Simulation summary

compound  space group  system  experimental value  functional  remark  result
tetragonal ZrAl2Ga  P4/mmm, tetragonal  -  -  LDA  doubtful: it includes the strain energy of another functional's geometry  enthalpy of formation -0.50 eV per atom
trigonal MgLuNi2P2  P-3m1, trigonal  -  -  SevenNet-l3i5 (machine-learned potential)  -  lowest ω_opt(Γ) (< 0 if imaginary) 106.8 cm-1
tetragonal BaMg2Cu2  I4/mmm, tetragonal  -  -  HSE  -  K_0 35 GPa
orthorhombic Ti3Sn  Cmcm, orthorhombic  -  -  HISS  -  theoretical electronic band gap 0.00 eV
cubic PdAu7  Fm-3m, cubic  -  -  HSE  without LO-TO splitting  maximum zone-center phonon frequency (no LO-TO splitting) 156 cm-1
V2Pd  P4/nmm  -  -  HSE  -  enthalpy of formation -0.26 eV per atom
tetragonal ordered K0.5Na0.5ZnBi  P4mm, tetragonal  -  -  r²SCAN  -  crystallographic density D_x 5.839 g/cc; ⟨d_NN⟩ 3.034 Å; lattice constant a 4.617 Å; unit-cell parameter c 8.151 Å; avg. NN distance at the Zn site (4 neighbors) 2.858 Å
orthorhombic PdPtS2  Pmmm, orthorhombic  -  -  LAK  -  theoretical minimum direct band gap 0.361 eV
K2TlAsCl6  R3  +1.6% biaxial strain in the (11-20) plane  -  MACE-MPA-0 (machine-learned potential)  -  elastic strain energy 0.855 meV/atom; average in-plane stress (tensile positive) 0.250 GPa
rock-salt HfN  -  under uniaxial strain of +1.6% in the [111] direction  HfN (Fm-3m): plasma energy 8.09 eV (film, 295 K, Drude-Lorentz fit to published optical spectra)  r²SCAN  doubtful: the differences between the cells may be largely numerical noise or rounding  unscreened plasma energy averaged over polarisation directions 9.196 eV
tetragonal MnV3P2  I4mm, tetragonal  -  -  GGA-PBEsol  -  cell volume per atom 12.3 Å³ per atom
orthorhombic ordered ZnS0.6Se0.2Te0.2  Imm2, orthorhombic  -  -  PET-OMAD-S (machine-learned potential)  -  VRH shear modulus G 29.91 GPa; VRH-averaged elastic modulus E 77.99 GPa; ν_H 0.304; v_L (polycrystal) 4.667 km s⁻¹; speed of sound (shear waves, polycrystal) 2.477 km s⁻¹; Debye temperature (elastic) 296.6 K
hexagonal Mo6GeSi2  P-62m, hexagonal  -  -  PET-OMat-S (machine-learned potential)  without LO-TO splitting  maximum zone-center phonon frequency (no LO-TO splitting) 372 cm-1
tetragonal LiBrF4  I-4, tetragonal  -  -  LDA  -  orientationally averaged electronic relative permittivity ε_r,∞ 2.261; mean long-wavelength refractive index 1.504; linear birefringence (e-ray index minus o-ray index) -0.262
rhombohedral CaHOF  R3m, rhombohedral  (0001)-plane biaxial strain: +1.6%  -  optB88-vdW  -  elastic strain energy 2.672 meV/atom; average in-plane stress (tensile positive) 1.958 GPa
trigonal Mg2Pd3Ga  P-3m1, trigonal  -  -  r²SCAN+SOC  -  enthalpy of formation -0.72 eV per atom
IrC2  Immm  on the lattice of IrB2  -  MS-B86bl  -  theoretical electronic band gap 0.00 eV
monoclinic Rb6H4IBr  C2/m, monoclinic  -  -  r²SCAN  doubtful  hole eff. mass (directional harmonic avg.) 2.708 mₑ
KTlSeS  Ima2  -  -  HSE  -  theoretical electronic band gap 2.11 eV
orthorhombic Si3Ge2Sn  Imm2, orthorhombic  -  -  AM05  -  cell volume per atom 23.3 Å³ per atom
tetragonal Sn2MnO4  P42/mbc, tetragonal  -  -  CHGNet 0.3.0 (machine-learned potential)  not the ground state  lowest ω_opt(Γ) (< 0 if imaginary) -203.2 cm-1
trigonal ReTiMoS6  P3m1, trigonal  -  -  r²SCAN+rVV10  -  electronic DOS in a window of about ±0.2 eV centered on the Fermi energy 0.363 states/eV per atom; maximum spin magnetic moment on a single atom 0.384 Bohr magnetons
orthorhombic SrScAgTe3  Cmcm, orthorhombic  -  -  HSE  -  theoretical minimum direct band gap 1.350 eV; hole eff. mass (directional harmonic avg.) 0.294 mₑ; VRH shear modulus G 16.99 GPa; VRH-averaged elastic modulus E 44.73 GPa; ν_H 0.317; v_L (polycrystal) 3.274 km s⁻¹
L12 Fe3Pt  -  (110)-plane biaxial strain: -2.4%  unstrained Fe0.75Pt0.25 (Pm-3m): saturation moment per atom 2.15 μB  LDA  -  net spin moment 2.03 μ_B/atom
orthorhombic IrCuAl2  Cmme, orthorhombic  -  a = 5.065 Å (X-ray powder diffraction, on the paper's own axes)  r²SCAN  -  lattice constant a 5.070 Å; b 8.055 Å; unit-cell parameter c 5.206 Å; crystallographic density D_x 9.677 g/cc; ⟨d_NN⟩ 2.542 Å
cubic Y3AlN  Pm-3m, cubic  -  -  r²SCAN  -  lattice constant a 4.769 Å; crystallographic density D_x 4.711 g/cc; ⟨d_NN⟩ 2.582 Å; mean interatomic distance between aluminum and its 12 nearest neighbouring atoms 3.372 Å
tetragonal Ta2AuZn  P4/mmm, tetragonal  -  -  HSE  -  theoretical electronic band gap 0.00 eV
rhombohedral Cu5Sn  R32, rhombohedral  -  -  r²SCAN  -  product of resistivity and electron mean free path along the c direction 11.54 10⁻¹⁶ Ω m²
monoclinic Cs2NaInI4  P2/m, monoclinic  -  -  GGA-PBEsol  without LO-TO splitting  maximum zone-center phonon frequency (no LO-TO splitting) 109 cm-1
BaCaMg  I4mm  +1% biaxial strain in the (110) plane  -  PET-OMat-S (machine-learned potential)  -  elastic strain energy 0.786 meV/atom; average in-plane stress (tensile positive) 0.304 GPa
monoclinic Sn3S4Se2  C2/m, monoclinic  under uniaxial strain of -4.5% in the [010] direction  -  PBEsol+D3(BJ)  -  theoretical minimum direct band gap 0.909 eV
Nb6MoW2Pt3  Immm  -  -  PET-OMat-S (machine-learned potential)  -  VRH shear modulus G 38.98 GPa; VRH-averaged elastic modulus E 110.1 GPa; ν_H 0.413; v_L (polycrystal) 4.489 km s⁻¹; speed of sound (shear waves, polycrystal) 1.730 km s⁻¹; Debye temperature (elastic) 226.8 K